DFT results

## Zn$_{6}$Se$_{3}$TeS$_{2}$ (space group P2)
r²SCAN results
computed smallest direct gap: 1.004 eV

## WZrN$_{2}$ (space group P$\bar{6}$m2)
revTPSS results
density of states within about 0.2 eV of the Fermi level: 0.208 states/eV per atom
mean Fermi velocity: 2.852 10⁵ m/s

## rhombohedral Bi3AlO6 (space group No. 146)
GGA-PBEsol results
remark: doubtful: the cell is unstable against strain in DFT
bulk modulus: 107 GPa

## Li$_{7}$NaO$_{4}$ (space group Cm), (010) plane strained biaxially by +1%
GGA-PBEsol results
lattice constant a: 11.46 Å
lattice constant b: 3.281 Å
lattice constant c: 5.855 Å
density: 2.079 g/cm³
mean distance to the nearest neighbour: 1.953 Å
shortest distance from O to its first shell of neighbours: 1.875 Å

## Mn$_{2}$Pb$_{2}$PAs (space group Pmm2)
GGA-PBE results
remark: doubtful
lattice constant c: 7.625 Å

## Ga$_{2}$Au (space group Fm$\bar{3}$m)
GGA-PBEsol results
elastic constant C44: 26.04 GPa
Poisson's ratio (Hill average): 0.399
longitudinal speed of sound in a polycrystal: 3.356 km/s
transverse speed of sound in a polycrystal: 1.374 km/s
elastic Debye temperature: 174.2 K
experiment: Debye temperature = 196 K (fluorite)

## AlScO$_{3}$ (space group R3c), (0001) plane strained biaxially by +1.6%
GGA-PBEsol results
volume: 10.0 Å³/atom
experiment: unstrained AlScO3 (Pnma): volume = 9.30 Å³/atom (293 K, diffraction)

## Ag2In2SSe3 (space group C2)
DFT-LDA results
shortest distance from S to its first shell of neighbours: 2.446 Å
longest distance from S to its first shell of neighbours: 2.482 Å

## Sb$_{2}$Se$_{2}$Te, two-dimensional (2D) nanosheet, +0.75% in-plane uniaxial strain perpendicular to the shortest lattice vector
GGA-PBE results
hole mass (harmonic mean over directions): 0.638 m_e
energy relative to the unstrained cell: 0.275 meV/atom
uniaxial stress, positive in tension: 0.424 N/m

## NbTi$_{2}$CN$_{2}$ (space group P$\bar{3}$m1)
GGA-PBEsol results
remark: doubtful: the k-mesh, or the interpolation on it, may be too coarse
density of states within about 0.2 eV of the Fermi level: 0.358 states/eV per atom

## cubic double perovskite AlSr$_{2}$SbO$_{6}$, [110] axis strained uniaxially by +1.5%
LAK results
electron effective mass: 0.32 m_e

## WP (space group P$\bar{6}$m2)
r²SCAN results
density of states within about 0.2 eV of the Fermi level: 0.364 states/eV per atom
mean Fermi velocity: 7.027 10⁵ m/s

## Ni$_{2}$GeSi (space group Pmn2$_{1}$), (001) plane strained biaxially by +1.5%
GGA-PBE results
lattice constant a: 3.445 Å
lattice constant b: 5.421 Å
lattice constant c: 5.629 Å
density: 6.889 g/cm³
mean distance to the nearest neighbour: 2.333 Å
shortest distance from Ge to its first shell of neighbours: 2.381 Å

## AsF$_{5}$ (space group I4/m)
r2SCAN+D3(BJ) results
computed band gap: 4.38 eV

## NbAg$_{3}$S$_{4}$ (space group P$\bar{4}$3m)
GGA-PBEsol results
remark: without LO-TO splitting
highest zone-center phonon: 387 cm-1

## GaRhLi$_{2}$ (space group F$\bar{4}$3m), keeping the Li$_{2}$AuGa lattice
GGA-PBEsol results
computed band gap: 0.00 eV

## ZrMo3Fe3Ge6 (space group Cmm2)
GGA-PBEsol results
remark: not the ground state
density of states within about 0.4 eV of the Fermi level: 0.603 states/eV per atom
spin polarisation near the Fermi level: -23.08 %
largest spin moment on one atom: 2.396 μB

## Cd$_{4}$SSe$_{2}$Te (space group Cm), -3% uniaxial deformation along [010], cell otherwise fixed
GGA-PBE results
hole mass (harmonic mean over directions): 0.150 m_e
uniaxial stress, positive in tension: -2.209 GPa

## TiO$_{2}$ (space group P4$_{2}$/nmc)
GGA-PBE results
remark: doubtful
volume: 10.2 Å³/atom
experiment: TiO2 (P42/mnm): volume = 10.39 Å³/atom (300 K, diffraction)

## MnFe2PtGe2 (space group P3m1)
r2SCAN+rVV10 results
remark: doubtful: it includes the strain energy of another functional's geometry
formation energy: -0.12 eV/atom

## KGeI3 (space group Pm-3m)
r2SCAN+D3(BJ) results
computed band gap: 0.42 eV

## Cs4RhAgC4 (space group P-3m1)
GGA-PBE results
electron effective mass: 0.52 m_e

## Mo$_{2}$WC$_{3}$ (space group P$\bar{6}$m2), at a pressure of 9 GPa
GGA-PBEsol results
computed band gap: 0.00 eV

## TiGe (space group P6$_{3}$/mmc)
GGA-PBE results
bulk modulus: 81 GPa